Simulation summary

InGa2BN4 in R3m / revM06 / theoretical smallest valence-to-conduction band gap at the same k-point: 3.988 eV
C₂F₃N in No. 36, under 3 GPa pressure / GW (G₀W₀@HSE06) / theoretical smallest valence-to-conduction band gap at the same k-point: 12.37 eV
NaAg₃HfTe₄ in No. 215, +1.6% uniaxial strain parallel to [001] / DFT (LDA) / theoretical smallest valence-to-conduction band gap at the same k-point: 2.002 eV
C6H10ClNO2 in P-1 / HSE06+D3 / theoretical smallest valence-to-conduction band gap at the same k-point: 6.857 eV
magnesium methanide in No. 225 / vdW-DF-cx / theoretical smallest valence-to-conduction band gap at the same k-point: 1.222 eV
zincblende cadmium(II) selenide in No. 216, +0.8% equibiaxial strain in (110) / DFT (LDA) / theoretical smallest valence-to-conduction band gap at the same k-point: 0.207 eV; vs experiment: unstrained CdSe (sphalerite, F-43m): band gap 1.7 eV (300 K, direct)
CuHg₂AlTe₄ in No. 31, -3% uniaxial strain parallel to [100] / evGW@r2SCAN / theoretical smallest valence-to-conduction band gap at the same k-point: 0.523 eV / median ħω of optical transitions: 3.740 eV
ordered YSc₀.₅Al₀.₅N₂ in No. 25 / hybrid DFT (HSE06) / theoretical smallest valence-to-conduction band gap at the same k-point: 1.409 eV
C₁₆H₁₂Te₂ in No. 4 / r2SCANh / theoretical smallest valence-to-conduction band gap at the same k-point: 2.771 eV
Sr3Bi2 in R-3c / DD-r2SCANH / theoretical smallest valence-to-conduction band gap at the same k-point: 1.488 eV
Ba2SrAl2As4 in C2/m / sX-LDA / theoretical smallest valence-to-conduction band gap at the same k-point: 0.420 eV
Al₈C₂S₇O in No. 8, +0.75% equibiaxial strain in (010) / DFT (r2SCAN) / theoretical smallest valence-to-conduction band gap at the same k-point: 2.549 eV
caesium silver bismuth chloride double perovskite in No. 225, -2.25% biaxial strain parallel to (001), zero out-of-plane strain / DSH / theoretical smallest valence-to-conduction band gap at the same k-point: 4.880 eV
Ca₅MgTe₅S in No. 8, +1.5% equibiaxial strain in (100) / vdW-DF-cx / theoretical smallest valence-to-conduction band gap at the same k-point: 2.139 eV
C₂N₂Te₂ in No. 19 / RS-DDH / theoretical smallest valence-to-conduction band gap at the same k-point: 4.002 eV
Mo₂VReS₈ in No. 44, +2.4% equibiaxial strain in (010) / DFT (LDA) / theoretical smallest valence-to-conduction band gap at the same k-point: 0.747 eV
TlMgSbBr₆ in No. 149, under 2 GPa pressure / DD-RSH-CAM / theoretical smallest valence-to-conduction band gap at the same k-point: 3.985 eV
elpasolite Cs₂NaYBr₆, -0.8% equibiaxial strain in (001) / BLYP / theoretical smallest valence-to-conduction band gap at the same k-point: 4.044 eV
Li₄H₁₆Sb₃PC₄O₁₂ in No. 1, in the Li₄H₁₆As₃PC₄O₁₂ lattice / HISS / theoretical smallest valence-to-conduction band gap at the same k-point: 6.159 eV
ytterbium dibromide in No. 58 / hybrid DFT (HSE06) (remark: 4f levels left out) / theoretical smallest valence-to-conduction band gap at the same k-point: 5.771 eV / Hill-averaged shear modulus GH: 12.06 GPa / VRH Young's modulus: 30.18 GPa / VRH Poisson's ratio: 0.252 / polycrystalline P-wave velocity: 2.536 km s⁻¹ / transverse acoustic velocity vT in polycrystalline form: 1.461 km s⁻¹
GeS3 in P21/m, on the lattice of GeSe3 / hybrid DFT (HSE06) (remark: doubtful) / theoretical smallest valence-to-conduction band gap at the same k-point: 0.797 eV
Pb2Zn2SSe3 in Cm / B3PW91 / theoretical smallest valence-to-conduction band gap at the same k-point: 1.340 eV
In₅GaP₄Sb₂ in No. 8, +1.6% biaxial strain parallel to (001), zero out-of-plane strain / hybrid DFT (HSE06) / theoretical smallest valence-to-conduction band gap at the same k-point: 0.353 eV
C₁₀H₉N₃ in No. 2, under 1 GPa pressure / DD-RSH-CAM / theoretical smallest valence-to-conduction band gap at the same k-point: 5.088 eV
Cs₂ScAlC₄O₁₂ in No. 2 / DFT-PBEsol / theoretical smallest valence-to-conduction band gap at the same k-point: 4.015 eV
zirconium trisulphide in No. 63, under 4.5 GPa pressure / HSE06+D3 / theoretical smallest valence-to-conduction band gap at the same k-point: 1.606 eV; vs experiment: ZrS3 (ZrSe3 type, P21/m) at ambient pressure: smallest direct gap 2.57 eV (single crystal, E perpendicular to b, optical absorption)
C₁₆H₄Cl₄N₄ in No. 2, +1% equibiaxial strain in (010) / evGW0@r2SCAN / theoretical smallest valence-to-conduction band gap at the same k-point: 3.325 eV
Ba₂HfOS₃ in No. 71, +1% biaxial strain parallel to (001), zero out-of-plane strain / vdW-DF-cx / theoretical smallest valence-to-conduction band gap at the same k-point: 1.562 eV
C₂₈H₁₈N₆ in No. 2, under 1.5 GPa pressure / rVV10 / theoretical smallest valence-to-conduction band gap at the same k-point: 0.180 eV
C₁₀H₉IN₂O in No. 2 / HSE06+D3 / theoretical smallest valence-to-conduction band gap at the same k-point: 3.990 eV
silver aluminum disulfide in No. 156, +1% uniaxial deformation along [11-20], cell otherwise fixed / DFT (r2SCAN) / theoretical smallest valence-to-conduction band gap at the same k-point: 2.386 eV; vs experiment: unstrained AgAlS2 (I-42d): band gap 3.13 eV (single crystal, room-temperature gap)
A-type lanthanum(III) oxide, +3% shear, axes [1-100] and [0001] / hybrid DFT (HSE06) / theoretical smallest valence-to-conduction band gap at the same k-point: 5.401 eV / strain energy: 2.950 meV atom⁻¹ / shear stress: 1.919 GPa; vs experiment: La2O3 (C-form, Ia-3): optical gap 5.6 eV (film, onset of strong absorption, UV absorption edge)